Task: estimate the HSE06 result for hexagonal aluminium carbide (Al₄C₃) [No. 186].
Answer: theoretical band-gap energy 1.83 eV
Experimentally, Al4C3 (R-3m) has a band gap of 2.3 eV (single crystal, optical absorption).

Task: estimate the r²SCAN+rVV10 result for Pm2AgHg [Fm-3m].
Answer: crystallographic density D_x 9.61 g/cm3, decomposition energy ΔE_d (compound minus competing phases) -1 meV atom⁻¹ and total DOS at the Fermi energy 0.87 per eV per atom

Task: estimate the r²SCAN result for tetragonal Cu₂PS₄ [No. 121].
Answer: ΔE_f -0.33 eV per atom

Task: estimate the r²SCAN+U result for Fe2WO6 [P42/mnm] (temperature: 300).
Answer: Γ_4ph/Γ_total of heat-carrying phonons at 300 K (r2SCAN+U, BTE) 12.1 % and MFP above which phonons contribute half of κ_L at 300 K from the Boltzmann transport equation with r²SCAN+U 27.4 nm

Q: What does r²SCAN+rVV10 give for PbY5Te4 [Immm]?
A: The ΔE_f is -1.43 eV per atom.

Q: What does a fit to the RPA's screening (on r²SCAN's bands) give for tetragonal Mg₂CdZnS₄ [No. 121]?
A: The inverse screening length is 1.23 Å⁻¹.

Q: What does harmonic phonons in HSE06 (as a correction to r²SCAN's) give for monoclinic Ga₂Si₂O₇ [No. 14]?
A: The HSE06 rms displacement of O along one axis at 298 K is 0.081 angstrom and the O-projected mean phonon frequency ⟨ω⟩ from HSE06 is 527 cm-1.

Task: estimate the r²SCAN+rVV10 result for the (1 3 1) face of orthorhombic Ta₃NbB [No. 63].
Answer: surface formation energy 3.21 J m-2

Task: estimate the r²SCAN result for monoclinic La₅Pt₂ [No. 15].
Answer: crystallographic density D_x 8.13 g/cm3, decomposition energy ΔE_d (compound minus competing phases) 16 meV atom⁻¹, cohesive energy per atom 5.22 eV per atom and total DOS at the Fermi energy 1.09 per eV per atom

Q: What does r²SCAN+rVV10 give for Sb2TeSe2 [R-3m]?
A: The rigidity modulus is 21 GPa and the Young's modulus of elasticity is 53 GPa.

Q: What does r²SCAN give for cubic Co₃Al₃Si₄ [No. 229]?
A: The ΔE_f is -0.35 eV per atom.

Q: What does Ziman's formula (on r²SCAN's electron-phonon coupling, with PBEsol's spin-orbit correction) give for trigonal PdTeSe [No. 164] (spin-orbit: if heavy)?
A: The phonon-limited TCR at 300 K (r2SCAN, including any SOC correction) is 0.348 % per K.

Q: What does r²SCAN+rVV10 give for tetragonal Th₄Co₃Sb₈ [No. 111]?
A: The ΔE_f is -0.72 eV per atom.

Q: What does r²SCAN give for orthorhombic AlSiCN [No. 31] (temperature: 300)?
A: The largest eigenvalue of κ_lat (r2SCAN, phonon BTE, T = 300 K) is 294.25 W/(m·K), the Tr(κ_L)/3 of the isotopically pure material at 300 K (BTE, r2SCAN functional) is 262.00 W/(m·K), the four-phonon (4ph) share of scattering among the phonons responsible for heat transport at 300 K from the Peierls–Boltzmann equation in r2SCAN is 1.5 %, the Λ_50 at 300 K (phonon BTE, r2SCAN) is 443.3 nm, the r2SCAN phonon thermal conductivity in the a direction at 300 K from Boltzmann transport theory is 294.25 W/(m·K) and the BTE-calculated b-direction phonon thermal conductivity κ_ph at 300 K in r2SCAN is 237.46 W/(m·K).

Task: estimate the r²SCAN+rVV10 result for orthorhombic ScTi₂N [No. 65].
Answer: bandwidth of hyperbolic dispersion 0.00 eV, chroma 12, color coordinate L* 78, a* (+ red, − green) -1, b* 12 and minimum ħω_p over polarizations 3.22 eV

Q: What does r²SCAN give for the (001) surface of ScMg3Pt4 [Pmma]?
A: The surface formation energy is 1.28 J m-2.